First-principles data

When Heusler Ni2VSn [Fm-3m] is calculated with DFT-PBEsol, the local spin moment on V is 0.84 μB.

When Ni3V2O8 [Cmce] is calculated with vdW-DF3-opt2, the bulk modulus B$_0$ is 140 GPa. In experiments on it, the bulk modulus is 139 GPa (kagome staircase, orthorhombic, 298 K, third-order Birch-Murnaghan fit, hydrostatic data up to 7.6 GPa, synchrotron powder XRD).

When CsTi3Bi5 [P6/mmm] is calculated with vdW-DF3-opt2, Reuss's bound, as under hydrostatic pressure, the bulk modulus B$_0$ is 23 GPa.

We ran MS2 on CsYZnSe3 [Cmcm] and found that its formation energy per atom is -1.51 eV atom⁻¹.

We ran DFT-HSE06 on trigonal Te [P3$_1$21] and found that its calculated smallest direct gap is 0.96 eV. When it is measured, the band gap is 0.33 eV (0 K).

When Cs$_2$AgBiBr$_6$ [Fm-3m] is calculated with SCAN, the mean atomic volume is 36.0 Å³ per atom.

When BaTi$_4$O$_9$ [Pmmn] is calculated with r2SCAN+rVV10, the static dielectric constant κ is 42.7. In experiments on it, the static permittivity is 37 (ceramic).

When sodium bromate [P213] is calculated with r2SCAN0, the unit cell dimension a is 6.630 Å. In experiments on it, a = 6.72 Å (G0_1 (NaClO3 type), diffraction).

We ran vdW-DF2 on LiNiPO4 [Pnma] and found that its unit cell dimension a is 10.272 Å, its length of lattice vector b is 5.999 Å and its c-axis length is 4.774 Å. Experiment gives it a = 10.032, b = 5.854, c = 4.677 Å (diffraction, on the paper's own axes).

We ran DFT-r2SCAN on scheelite CaWO$_4$ and found that its calculated energy band gap is 4.56 eV.

When tetragonal NaBH$_4$ [P4$_2$/nmc] is calculated with DFT-PBEsol, the shear modulus (isotropic average) is 11.7 GPa, the tensile modulus (isotropic) is 29.7 GPa and the polycrystalline Poisson's ratio ν is 0.270.

When CaCu5-type LaNi5 [P6/mmm] is calculated with rVV10, the formation energy per atom is -0.29 eV atom⁻¹. When it is measured, the formation enthalpy is -159.1 kJ/mol (298 K, HCl solution calorimetry).

When ferroelectric LiTaO$_3$ [R3c] is calculated with B3LYP, the mean atomic volume is 10.8 Å³ per atom. In the lab, LiTaO3 (R3c) shows a volume of 10.56 Å³/atom (diffraction).

When tetragonal Mo$_5$Si$_3$ is calculated with PET-OMat (a learned potential that was trained on PBE), at its own relaxed structure and not DFT's, the mean atomic volume is 14.4 Å³ per atom. In experiments on it, the volume is 14.17 Å³/atom (diffraction).

When CsErZnTe$_3$ [Cmcm] (geometry optimized at the r²SCAN+rVV10 level) is calculated with G0W0 from r2SCAN (remark: 4f levels left out), the calculated energy band gap is 2.74 eV. As measured, it has a band gap of 2.12 eV (approximate value).

We ran B3LYP on rock-salt BaSe [Fm-3m] and found that its bulk modulus B$_0$ is 35 GPa. In the lab, it shows a bulk modulus of 41.5 GPa.

We ran DFT-r2SCAN on rhodochrosite (MnCO3) [R-3c] and found that its calculated energy band gap is 3.44 eV.

We ran PBEsol, at 300 K with vibrations, on the crystal relaxed again in that on Mg$_7$Si$_4$O$_{14}$(OH)$_2$ [C2] and found that its mean atomic volume is 9.5 Å³ per atom. When Mg7Si4O14(OH)2 (Pmma) is measured, the volume is 9.28 Å³/atom (diffraction).

When Zr$_3$Al [Pm-3m] is calculated with HSEsol, the total magnetic moment per atom is 0.00 μB per atom.

We ran DFT-HSE06 on Pb$_2$O$_3$ [P2$_1$/c] (r²SCAN-relaxed geometry) and found that its calculated smallest direct gap is 2.17 eV.

We ran LC-ωPBE on CdSb [Pbca] (geometry optimized at the r²SCAN+rVV10 level) and found that its calculated energy band gap is 4.31 eV. When it is measured, the band gap is 0.48 eV (orthorhombic).

When Na$_2$O [Fm-3m] is calculated with vdW-DF2, the unit cell dimension a is 5.596 Å. When it is measured, a = 5.56 Å (fcc, 298 K).

We ran DFT-HSE06 on MoI2 [Cmce] (remark: it relaxed far from the starting structure) and found that its mean atomic volume is 39.5 Å³ per atom. When MoI2 (Cmce) is measured, the volume is 34.64 Å³/atom (diffraction).

We ran B3LYP on phenakite (Be$_2$SiO$_4$) and found that its calculated energy band gap is 8.20 eV. When it is measured, the band gap is 8.5 eV (single crystal, 300 K, estimate from VUV reflection and luminescence excitation spectra).

We ran DFT-r2SCAN on defect chalcopyrite CdIn2Te4 [I-4] and found that its unit cell dimension a is 6.360 Å and its c-axis length is 12.580 Å. In experiments on CdIn2Te4 (I-4), a = 6.205, c = 12.401 Å (X-ray diffraction).

We ran DFT-PBE on MnV$_2$O$_4$ [Fd-3m] and found that its bulk modulus B$_0$ is 170 GPa.

When zinc-blende CdTe (geometry optimized at the r²SCAN+rVV10 level) is calculated with LAK, the calculated smallest direct gap is 1.40 eV. When it is measured, the band gap is 1.5 eV (sphalerite, at Γ).

We ran BEEF-vdW on rock-salt EuS and found that its single-crystal elastic constant C33 is 119 GPa, its single-crystal elastic constant C44 is 27.3 GPa and its single-crystal elastic constant C66 is 27.3 GPa. As measured, EuS (Fm-3m) has a C44 of 27 GPa (ultrasonic velocity).

When rock-salt PbSe [Fm-3m] is calculated with optB88-vdW, the bulk modulus B$_0$ is 50 GPa. Measurements on it find a bulk modulus of 54.1 GPa (298 K).

When Nd$_3$Te$_4$ [I-43d] is calculated with DFT-PBEsol, the unit cell dimension a is 9.385 Å. Measurements on it find a = 9.43 Å (diffraction).

We ran revPBE+D3 on rock-salt BaO (remark: of the electrons alone, at long wavelengths) and found that its refr. index is 2.04 and its birefringence is 0.000. As measured, BaO (Fm-3m) has a refractive index of 1.98 (at 589.3 nm, 293 K).

When ErAu$_2$ [I4/mmm] is calculated with vdW-DF-cx, the formation energy per atom is -0.92 eV atom⁻¹.